At the PET-OMat-S (machine-learned potential) level, L10 NiPt (P4/mmm, #123) shows a V/N of 13.3 Å^3/atom.
According to r2SCAN, Co2NiIn2 (R3m, #160) has a V/N of 14.9 Å^3/atom.
At the PBEsol level, RuNi2Si4 (R-3m, #166) shows a V/N of 13.2 Å^3/atom.
At the EAM (force field) level, TiTa7 (P4/mmm) shows a V/N of 18.0 Å^3/atom.
According to LDA, Al2TeSe (P63mc) has a V/N of 26.8 Å^3/atom.
According to MACE-MPA-0 (machine-learned potential), Ni5Si2 (C2/c, #15) has a V/N of 11.1 Å^3/atom.
At the PET-OMat-S (machine-learned potential) level, BaCeCo2O6 (P4/mmm, #123) shows a V/N of 11.7 Å^3/atom.
At the OFR2 level, LaYAsSb (R3m, #160) shows a V/N of 28.8 Å^3/atom.
At the LDA level, Te (Pm-3m, #221) shows a V/N of 31.4 Å^3/atom. Experimentally, Te (P3121) has a volume of 34.00 Å³/atom (diffraction).
At the EAM (force field) level, Ni5Cu2 (Immm, #71) shows a V/N of 11.2 Å^3/atom.
According to PET-MAD-S 1.6 (machine-learned potential), NaHg2InS4 (Cm) has a V/N of 26.5 Å^3/atom.
According to MACE-MPA-0 (machine-learned potential), Co2Pd2GaSb (P-6m2, #187) has a V/N of 14.4 Å^3/atom.
At the r2SCAN level, Ti8Ru (I4/mmm, #139) (at 12 GPa) shows a V/N of 15.2 Å^3/atom.
According to rev-vdW-DF2, 2H β-GaSe (-1% uniaxial strain parallel to [11-20]) has a V/N of 24.9 Å^3/atom. Measurements on unstrained GaSe (P63/mmc) find a volume of 24.24 Å³/atom (diffraction).
According to vdW-DF2, cubic perovskite BaSnO3 (at 2 GPa) has a V/N of 15.2 Å^3/atom. Experimentally, BaSnO3 (Pm-3m) at ambient pressure has a volume of 13.87 Å³/atom (diffraction).
At the HSE06 level, cubic Laves phase UAl2 (remark: doubtful) shows a V/N of 19.4 Å^3/atom.
According to LDA, C2F6Hg2O6S2 (P-1, #2) (at 3 GPa) has a V/N of 12.1 Å^3/atom. Experiment gives C2F6Hg2O6S2 (P-1) at ambient pressure a volume of 15.53 Å³/atom (diffraction).
At the MACE-MPA-0 (machine-learned potential) level, FeNi6 (R-3m) shows a V/N of 11.1 Å^3/atom.
According to PET-OMat-S (machine-learned potential), ordered Ta0.5Nb0.5 (P4/mmm, #123) has a V/N of 18.3 Å^3/atom.
According to r2SCAN, Mg2AgAu3Cu10 (Cm, #8) has a V/N of 14.2 Å^3/atom.
At the optB88-vdW level, CsRb2BiO4 (I-42m, #121) shows a V/N of 24.8 Å^3/atom.
At the HSE06+D3 level, SiBr4 (C2/c, #15) (at 8 GPa) shows a V/N of 24.1 Å^3/atom. Experiment gives SiBr4 (P21/c) at ambient pressure a volume of 33.91 Å³/atom (147 K, diffraction).
At the TM level, ordered In0.8Al0.2As0.2Sb0.8 (R3m, #160) shows a V/N of 32.0 Å^3/atom.
According to LDA, Mo4SeTe7 (P3m1) (-2.4% biaxial strain in the (0001) plane) has a V/N of 22.3 Å^3/atom.